Calculated properties

## rhombohedral ordered Bi2S1.5Te1.5 (R3m)
PBE+D3(BJ) results
lattice parameter a: 4.187 Å
length of lattice vector c: 57.62 Å
crystallographic density Dx: 7.488 g/cm3
average nearest-neighbor distance ⟨dNN⟩: 2.953 Å
minimum first-shell coordination distance d_min of Te: 3.017 Å
distance from tellurium to the furthest atom in its first coordination sphere: 3.032 Å

## tetragonal CsKY2Cd2N4 (I-42m), under biaxial strain of +1.6% in the (001) plane
DFT-PBE results
theoretical smallest valence-to-conduction band gap at the same k-point: 1.086 eV

## cubic SrCaDySbO6 (F-43m)
DFT-PBE results
formation energy from the elements: -2.53 eV/atom

## Hf3CN2 (P-3m1), +2% uniaxial strain along [0001], other dimensions held
DFT-PBE results
density of electronic states g(E) within roughly 0.2 eV on either side of the Fermi level: 0.265 states/eV per atom

## tetragonal argentic oxide (P42/mmc)
DFT (LDA) results
remark: without LO-TO splitting
highest Γ-point phonon frequency: 507 cm-1

## thenardite (disodium sulfate) (Fddd)
DFT-HSE06 results
theoretical smallest valence-to-conduction band gap at the same k-point: 7.028 eV

## calcite-type iron(II) carbonate, alternating spin-up and spin-down (0001) planes
DFT-PBEsol results
density of electronic states g(E) within roughly 0.2 eV on either side of the Fermi level: 1.123 states/eV per atom
highest spin magnetic moment among all atomic sites: 3.518 μ_B
relative energy vs. the run started from ferromagnetic order: 19.33 meV per Fe atom
measured: FeCO3 (calcite type, R-3c): ordered moment 5 μB (for Fe, neutron diffraction)

## wurtzite boron monophosphide (P63mc)
GFN1-xTB (tight binding) results
theoretical Eg: 2.57 eV
measured: BP (F-43m): band gap 2.0 eV (300 K)

## hexagonal molybdenum mononitride (P63/mmc), under biaxial strain of +1.5% in the (0001) plane
AM05 results
density of electronic states g(E) within roughly 0.2 eV on either side of the Fermi level: 0.412 states/eV per atom

## boron nitride, isolated sheet, under an in-plane biaxial strain of +1.6%
DFT-PBEsol results
energy difference ΔE with respect to the unstrained lattice: 14.02 meV per atom
mean in-plane 2D stress (positive = tensile): 5.366 N/m

## orthorhombic ordered Si0.5Ge0.5 (Imm2)
SCAN results
mean atomic volume: 21.3 Å³/atom

## HfC (Fm-3m), on the lattice of TiC
MACE-MPA-0 (machine-learned potential) results
VRH shear modulus G: 290.5 GPa
VRH Young's modulus: 739.5 GPa
C11: 1117 GPa
C12: 255.8 GPa
C44: 222.2 GPa
Voigt-Reuss-Hill Poisson ratio ν_VRH: 0.273
measured: unstrained HfC (NaCl type, Fm-3m): Young's modulus 424.4 GPa (298 K, sample density 11.94 g/cm3, not fully dense); unstrained HfC (rock salt, Fm-3m): shear modulus 179 GPa, Poisson's ratio 0.17